Calculated properties

crystal & space group & method & net magnetic moment [μB/atom] & expt. \\
\hline
CoRuSi & #62 & r2SCAN & 0.00 & - \\
CoPt$_2$Cu & #166 & r2SCAN & 0.61 & - \\
K3CePa2Te6 & C2/m & r2SCAN+rVV10 & 0.42 & - \\
hexagonal CuFeO$_2$ & - & r2SCAN+U & 0.00 & CuFeO2 (delafossite, rhombohedral, R-3m): saturation moment per atom 1.25 μB (powder, in a saturating field, 8 K, pulsed-field magnetization) \\
CaLa$_3$Mn$_4$O$_{12}$ & #6 & r2SCAN+U & 0.75 & La0.75Ca0.25MnO3 (alloy, orthorhombic, Pnma): saturation moment per atom 0.626 μB \\
MnP$_2$S$_8$ & #2 & r2SCAN+rVV10 & 0.00 & - \\
Mn$_2$Pt$_5$In & #55 & r2SCAN & 1.16 & - \\
AgB12H12 & P-1 & r2SCAN+rVV10 & 0.00 & - \\
CaCe$_2$Te$_4$ & #122 & r2SCAN+rVV10 & 0.00 & - \\
La2Co2Ni15 & R-3m & r2SCAN & 0.59 & - \\
Na$_3$GdI$_2$Br$_4$ & #5 & r2SCAN+rVV10 & 0.70 & - \\
SrCaV2O6 & Pmc21 & r2SCAN+U & 0.00 & - \\
Ra2Cu(OH)6 & P21/c & r2SCAN & 0.07 & - \\
MnSiO$_3$ & #60 & r2SCAN+U & 0.00 & - \\
CrNi$_6$Pd & #123 & r2SCAN & 0.42 & - \\
Zr$_2$CrIr$_2$CuAl$_2$ & #115 & r2SCAN & 0.38 & - \\
Ba3Sc2TaO9 & P-3m1 & r2SCAN & 0.07 & - \\
Pd5Au & C2/m & r2SCAN & 0.28 & - \\
KMnThS$_3$ & #63 & r2SCAN+rVV10 & 0.67 & - \\
K3Cd2OsO6 & C2/m & r2SCAN & 0.00 & - \\
Cu3S2 & R32 & r2SCAN & 0.17 & - \\
TaFe$_5$ & #216 & r2SCAN & 1.94 & - \\
K2TcF6 & P-3m1 & r2SCAN & 0.00 & - \\
CoNiIr$_2$ & #8 & r2SCAN & 0.00 & - \\
Ce$_2$Co$_7$B$_3$ & #191 & r2SCAN & 0.32 & - \\
RbNaHgF6 & P312 & r2SCAN & 0.22 & - \\
C6H4CuN4O2 & P212121 & r2SCAN+rVV10 & 0.06 & - \\
Sc$_3$CrS$_6$ & #148 & r2SCAN & 0.30 & - \\
RbLi6NpO6 & R-3m & r2SCAN+U & 0.14 & - \\
CuHgMnSnSe$_4$ & #82 & r2SCAN+rVV10 & 0.00 & - \\
AuCr2HS4 & P-6m2 & r2SCAN & 0.00 & - \\
AgCuNi$_2$F$_8$ & #65 & r2SCAN+U & 0.17 & - \\